Ga3Al3PAs5 in P3m1, #156 | DFT (PBE) | hole eff. mass (directional harmonic avg.): 0.173 m0
La4CoIn in F-43m, #216 | DFT (PBE) | magnetic moment per atom: 0.00 μ_B/atom
MgNiZn8O10 in Cm | PBE+U | V/N: 12.3 Å^3/atom
YLiTi2O6 in Pmn21, #31 | LDA+U | computed energy gap: 2.81 eV
tetragonal PbTiO3 in P4mm, #99, +0.8% [110] uniaxial strain | DFT (PBE) (remark: doubtful) | me*: 0.82 m0
BaTiO3 in Amm2 | SevenNet-0+D3(BJ) (machine-learned potential) | V/N: 13.1 Å^3/atom [measured: volume = 12.85 Å³/atom (diffraction)]
GeSi15 in P3m1 | Tersoff (force field) | V/N: 20.2 Å^3/atom
ordered PbSe0.5Te0.5 in P4mm, #99, +0.5% [001] uniaxial strain | MACE-MPA-0 (machine-learned potential) | V/N: 33.5 Å^3/atom
W2MoS5Se in Cm, #8, -1% [010] uniaxial strain | PBE+D3(BJ) | V/N: 17.7 Å^3/atom
ordered Hg0.5Cd0.5S0.5Te0.5 in P3m1, #156 | MACE-MPA-0 (machine-learned potential) (remark: without LO-TO splitting) | highest-frequency Γ mode without LO–TO splitting: 219 cm^-1
CsRbFe4As4 in C2/m, no spin | SCAN | electronic DOS in a window of about ±0.2 eV centered on the Fermi energy: 0.981 states/eV per atom
ordered Mg0.25Cd0.25Zn0.5O in Amm2, #38, (001) biaxial strain, ε = +2.4% | MS2 | me*: 0.18 m0